tetragonal Al2NbPt (P4/mmm, #123), -0.75% uniaxial strain along [001] by HISS → mean atomic volume 15.4 Å³/atom
InGaAl3P5 (Imm2), -1% biaxial strain in the (001) plane by GGA-PBEsol → total (electronic + ionic) dielectric constant 11.5
YScGa2N4 (P4/mmm) by PET-OMat-S (machine-learned potential) → B_0 167 GPa
tetragonal NaNbO3 (sodium niobium oxide) (P4mm, #99) by OFR2 → mean atomic volume 12.4 Å³/atom [measured: NaNbO3 (Pbcm): volume = 11.88 Å³/atom (diffraction)]
monoclinic Al3As4GaIn2P2 (Cm, #8) by HSE → shortest P–neighbor distance in the first coordination shell 2.446 Å, longest P–X distance (X = first-shell neighbor) 2.559 Å
monoclinic CuRhTe4 (P2/m, #10), at 2 GPa by r²SCAN → lowest zone-center optical phonon frequency (negative if imaginary) 66.10 1/cm
VPtGa (F-43m) by r²SCAN → harmonic mean of the directional hole effective masses 0.393 m0
Rb2LiRhBr6 (P-3m1) by MN15-L → computed energy gap 2.00 eV
orthorhombic C6PbSi5 (Pmm2, #25) by GLLB-SC (remark: doubtful) → effective mass of electrons 0.40 m0
tetragonal GaIr2Ni (P4/mmm, #123) by PET-OMat-S (machine-learned potential) → E_form -0.16 eV atom⁻¹
rhombohedral ordered PbSe0.5Te0.5 (R-3m, #166) by N12 → mean atomic volume 31.5 Å³/atom
trigonal As4Ca3Cd2Cu2 (P-3m1, #164), -1.5% biaxial strain in the (11-20) plane by LDA → mean atomic volume 20.0 Å³/atom
orthorhombic Hf2O6PbSr (Imm2, #44) by MACE-MPA-0 (machine-learned potential) → mean atomic volume 14.1 Å³/atom
monoclinic Sc2Si2O7 (scandium disilicate) (P21/c, #14) by r²SCAN (remark: without LO-TO splitting) → highest-frequency Γ mode without LO–TO splitting 1209 1/cm
monoclinic Mo3Ru (P2/m, #10) by r²SCAN → ρ_calc 10.66 g cm⁻³, mean distance to the closest neighbouring atom 2.665 Å, lattice parameter along the a axis 2.729 Å, lattice parameter b 4.364 Å, cell parameter along the c axis 5.174 Å, angle β between the conventional lattice vectors a and c 100.5 °
monoclinic Ag2In2S3Se (C2, #5), +1.5% biaxial strain in the (001) plane by HSE (remark: without LO-TO splitting) → highest-frequency Γ mode without LO–TO splitting 317 1/cm
YTi2Al9 (P-3m1) by PET-OMAD-S (machine-learned potential) → E_form -0.38 eV atom⁻¹
orthorhombic AlLaMgMn2 (F222, #22) by HSE (remark: doubtful: this method may have relaxed the cell to another structure than the given one) → net magnetic moment μ 1.77 μB per atom
tetragonal AgCu2Zn4 (I4/mmm, #139) by vdW-DF2 → computed energy gap 0.00 eV
Nb3W (Pm-3n), +3.38% shear strain between [001] and [110] by GGA-PBEsol → D(E) averaged from about 0.2 eV below to about 0.2 eV above E_F 1.195 states/eV per atom, strain energy per atom 0.242 meV/atom, shear component of the stress tensor 0.309 GPa
trigonal Ga3N6Sc2Y (P-3m1, #164) by rVV10 → mean atomic volume 11.4 Å³/atom
orthorhombic P2SeTeZr2 (Imm2, #44) by HSE → mean atomic volume 20.1 Å³/atom
trigonal Ag2In2LaMg (P-3m1, #164) by HSE → B_0 60 GPa
A15 SnV3, -1% uniaxial strain along [110] by GGA-PBEsol → computed energy gap 0.00 eV [measured: unstrained SnV3 (Pm-3n): band gap = 0 eV (a metal, no gap)]